Task: estimate the SCAN result for CdTe (space group P6₄22) (-2% axial strain in the [0001] direction).
Answer: calculated E_gap 0.31 eV
When unstrained CdTe (phase not stated) is measured, the band gap is 1.44 eV (298 K, one of two polymorphs).

Task: estimate the DFT-LDA result for FeCa₂I₆ (space group Fm3̄m).
Answer: calculated E_gap 0.00 eV

Q: What does DFT (r2SCAN) give for NbKO₃ (space group Amm2) (starting from the Pm structure)?
A: The calculated E_gap is 2.60 eV.

Task: estimate the DFT (r2SCAN) result for WO3 (space group Cmcm).
Answer: calculated E_gap 1.70 eV
Experimentally, WO3 (P21/c) has a band gap of 2.6 eV (bulk).

Task: estimate the hybrid DFT (HSE06) result for Sc₂MgS₄ (space group Fd3̄m).
Answer: calculated E_gap 2.62 eV
As measured, it has a band gap of 3.0 eV (powder, 300 K, optical).

Task: estimate the DFT (PBEsol) result for Hf₃La₂Na₂O₁₀ (space group I4/mmm) (P = 2 GPa).
Answer: calculated E_gap 3.50 eV

Task: estimate the WC result for cubic TiSrO₃ (space group Pm3̄m).
Answer: calculated E_gap 1.85 eV
Measurements on it find a band gap of 3.2 eV (bulk).

Q: What does DFT (PBEsol) give for CoNi7Al8 (space group Pmmm) (+0.5% biaxial strain in the (001) plane)?
A: The calculated E_gap is 0.00 eV.

Task: estimate the DFT (r2SCAN) result for NbCu₃Se₂S₂ (space group Cmm2).
Answer: calculated E_gap 1.63 eV

Task: estimate the MS2 result for HfTi₂CN₂ (space group Imm2).
Answer: calculated E_gap 0.00 eV

Task: estimate the GW (G0W0@PBE) result for Na₃SbS₄ (space group I4̄3m).
Answer: calculated E_gap 3.39 eV

Task: estimate the DFT (r2SCAN) result for Ti₄Mo₃N₇ (space group C2/m) (at the lattice parameters of Zr₃Ti₄N₇).
Answer: calculated E_gap 0.00 eV